{"compound": "CdSiP2", "space_group": "I-42d", "system": "no spin", "method": "r2SCAN", "atomic volume [Å^3/atom]": 21}
{"compound": "Mg₂IrTcO₆", "space_group": "No. 7", "method": "r2SCAN", "atomic volume [Å^3/atom]": 10}
{"compound": "CrFeB₄", "space_group": "No. 59", "method": "r2SCAN", "atomic volume [Å^3/atom]": 8}
{"compound": "AcNiGe₃", "space_group": "No. 107", "method": "PBEsol", "atomic volume [Å^3/atom]": 19}
{"compound": "BaAg2GeTe4", "space_group": "I-42m", "method": "HSE06", "atomic volume [Å^3/atom]": 33}
{"compound": "LaAlN2", "space_group": "P21/c", "method": "HSEsol", "atomic volume [Å^3/atom]": 14}
{"compound": "CaTiN₂", "space_group": "No. 122", "method": "HSE06", "atomic volume [Å^3/atom]": 14, "experiment": "CaTiN2 (Pmmn): volume = 13.41 Å³/atom (293 K, diffraction)"}
{"compound": "AlCr12Rh7O48", "space_group": "R3", "method": "r2SCAN+U", "atomic volume [Å^3/atom]": 14}
{"compound": "ReMnB₂", "space_group": "No. 38", "method": "r2SCAN", "atomic volume [Å^3/atom]": 9}
{"compound": "MnFeCo₄AlSi", "space_group": "No. 123", "method": "r2SCAN", "atomic volume [Å^3/atom]": 11}
{"compound": "Cd₂GeTe₂Se", "space_group": "No. 160", "method": "r2SCAN+rVV10", "atomic volume [Å^3/atom]": 30}
{"compound": "SnOF2", "space_group": "C2/c", "method": "r2SCAN", "atomic volume [Å^3/atom]": 14}
{"compound": "Tl2AgGa3Al4S12", "space_group": "P21", "method": "r2SCAN", "atomic volume [Å^3/atom]": 24}
{"compound": "MnNiAs", "space_group": "No. 189", "method": "r2SCAN", "atomic volume [Å^3/atom]": 14}
{"compound": "CdGa₂SnP₄", "space_group": "No. 82", "method": "r2SCAN+rVV10", "atomic volume [Å^3/atom]": 22}
{"compound": "LaCuSe₂", "space_group": "No. 156", "method": "r2SCAN", "atomic volume [Å^3/atom]": 26, "experiment": "LaCuSe2 (P21/c): volume = 23.06 Å³/atom (diffraction)"}